{"formula": "tetragonal perovskite O3PbTi", "case": "+2% isotropic strain within the (100) plane", "experiment": "unstrained O3PbTi (tetragonal perovskite, P4mm): highest zone-centre phonon = 626.8 cm⁻¹ (ceramic, 300 K, unpolarised Raman)", "xc": "r2SCAN", "remark": "without LO-TO splitting", "maximum zone-center phonon frequency (no LO-TO splitting) [cm^-1]": 759}
{"formula": "BaSr2NiO4", "sg": "C2/c", "case": "at 7.5 GPa", "xc": "rigid-ion Morse (force field)", "minimum optical phonon frequency ω_min at the Γ point (imaginary modes negative) [cm^-1]": -57.27}
{"formula": "Ra2ZnTeO6", "sg": "Fm-3m", "xc": "HISS", "ν_VRH": 0.360}
{"formula": "In2GaAlO6", "sg": "P-6m2", "xc": "PET-OMAD-S (machine-learned potential)", "average volume per atom [A^3/atom]": 11}
{"formula": "As3In5P2", "sg": "C2", "experiment": "As3In5P2 (alloy, F-43m): band gap = 0.79 eV (film, 77 K, photoluminescence)", "xc": "r²SCAN+D3(BJ)-ATM", "computed bandgap energy [eV]": 0.4}
{"formula": "Cl3Li7O2", "sg": "I4/mmm", "case": "pressurized to 1.5 GPa", "xc": "r2SCAN", "unit-cell edge length a [angstrom]": 3.790, "c [angstrom]": 20.22, "ρ_calc [g/cm3]": 2.136, "average nearest-neighbor distance ⟨dNN⟩ [angstrom]": 2.054, "shortest O nearest-neighbour distance [angstrom]": 1.881, "longest O–X distance (X = first-shell neighbor) [angstrom]": 1.916}
{"formula": "Bi2KNbO6", "sg": "C2/m", "xc": "MGGAC", "remark": "doubtful", "mh* (harmonic average over directions) [m_0]": 2.422}
{"formula": "W3VSi2C6", "sg": "P3m1", "xc": "r2SCAN", "computed bandgap energy [eV]": 0.0}